DFT results

Measurements on GeTe4Zr (Cmc21) find an optical gap of 0.5 eV (roughly, an indirect gap, at room temperature, from a Tauc plot, on bulk flakes). We ran DFT (PBE) on a (110)-oriented GeTe4Zr surface (Cmc2_1, #36) (7.7-Å-thick slab) and found that its calculated band gap is 0.4 eV.
When Ba2Hf3O9Sr (Cmmm, #65) is calculated with DFT (r2SCAN), the calculated widest gap near the Fermi level is 4.190 eV and the calculated gap between filled and empty levels is 4.190 eV.
We ran DFT-LDA on a (100)-oriented GeNiPdSi surface (Pmn2_1, #31) (3.4-Å-thick slab) and found that its calculated band gap is 0.0 eV.
When a (100)-oriented ordered LiBiSe1.5S0.5 surface (Imm2, #44) (11.2-Å-thick slab) is calculated with DFT-LDA, the electron affinity is 4.3 eV.
When the (100) surface of NiCu (C2/m) (12.1 Å film) is calculated with DFT (PBEsol), the surface energy is 2.0 J/m².
When a 2D sheet of yttrium(III) chloride (YCl3) (C2/m, #12) (2 ML) is calculated with rSCAN, the ionization energy is 8.7 eV.
When the (100) surface of tetragonal WO3 (P4/ncc) (7.9 Å film) is calculated with vdW-DF-cx (remark: doubtful: it includes the strain energy of another functional's geometry), the surface energy is 1.1 J/m².
We ran revPBE+D3(BJ) on substitutional carbon on the nitrogen site (site 6 of 6) in ordered Ga0.5Al0.5N (Pm, #6) (on 1 of 12 sublattice sites) (remark: doubtful: it includes the strain energy of another functional's geometry) and found that its substitution energy is 3.7 eV.
We ran DFT (PBEsol) on Mg7Li (P-6m2) and found that its density of states within about 0.4 eV of the Fermi level is 0.384 states/eV per atom.
When Hf2O8SiTi (P2, #3) is calculated with PET-OMat-S (machine-learned potential) (remark: doubtful: the cell and its end members may not have kept one structure), the energy of mixing from HfTiO4 and HfSiO4 in the P2/c structure is -1.471 meV/atom.
When C5HfNb2Ta2 (Cm, #8) is calculated with DFT (PBEsol), the formation energy is -0.7 eV per atom.
Measurements on InTe (P63/mmc) find a band gap of 1.8 eV (film, 2 layers, scanning tunnelling spectroscopy). We ran HSE06@PBE on a 2D sheet of indium(II) telluride (InTe) (P6_3/mmc, #194) (1 monolayer) and found that its calculated band gap is 2.2 eV.
We ran DFT (r2SCAN) on ordered Sc0.75In0.25N (Pm-3m, #221) and found that its highest zone-centre vibration of the computed cell is 544.2 cm⁻¹ and its energy of mixing from ScN and InN in the Fm-3m structure is 45.68 meV/atom.
When substitutional molybdenum on the antimony site in BO4Sb (I4_1/amd, #141) (12.5% Mo-doped) is calculated with DFT (PBEsol), the net spin moment of the cell is 0.969 μB and the largest spin moment on one atom is 0.526 μB.
When neutral antisite carbon on the silicon sublattice in C3Si2Ti (I-4m2, #119) (54-atom host supercell, chemical potentials taken from the elemental phases) is calculated with DFT (PBE), the formation energy is 4.0 eV.
When a (001)-oriented O6Si2Sn surface (C2/c, #15) (7.7-Å-thick slab) is calculated with DFT (PBEsol), the work function is 7.5 eV.
When a (100)-oriented Ge2IrNi surface (Pmn2_1, #31) (3.6-Å-thick slab) is calculated with DFT (PBE), the surface energy is 1.1 J/m².
We ran optB88-vdW on a neutral silicon vacancy (next to 1 Ge, 1 Si and 2 Sn) in ordered Sn0.25Ge0.125Si0.625 (P-42m, #111) (32-atom host supercell, chemical potentials taken from the elemental phases) (remark: doubtful: it includes the strain energy of another functional's geometry) and found that its formation energy is 1.6 eV.
When Al12Mo (Im-3, #204) is calculated with rev-vdW-DF2, the density of states within about 0.4 eV of the Fermi level is 0.319 states/eV per atom.
We ran WC on a neutral bismuth vacancy (7-fold site) in Bi3GaSc2 (P-6m2, #187) (24-atom host supercell, chemical potentials taken from the elemental phases) (remark: doubtful: it includes the strain energy of another functional's geometry) and found that its formation energy is 1.2 eV.
When a (110)-oriented AgCo surface (P4/nmm, #129) (7.7-Å-thick slab) is calculated with DFT (PBE), the magnetic moment is 0.9 μB per atom.
When ordered Cd0.75Zn0.25Se0.25S0.25Te0.5 (Cm, #8) is calculated with DFT (PBEsol), the formation energy is -0.5 eV per atom.
When a (110)-oriented MoNb surface (Pm-3m, #221) (11.4-Å-thick slab) is calculated with DFT (PBE), the work function is 4.4 eV.
In experiments on ZnSnO3 (phase not stated), the band gap is 3.5 eV (1e+20 carriers per cm³). When a (001) slab of zinc tin trioxide (ZnSnO3) (C2/m, #12) (7.6-Å-thick slab) is calculated with DFT (r2SCAN), the calculated band gap is 2.1 eV.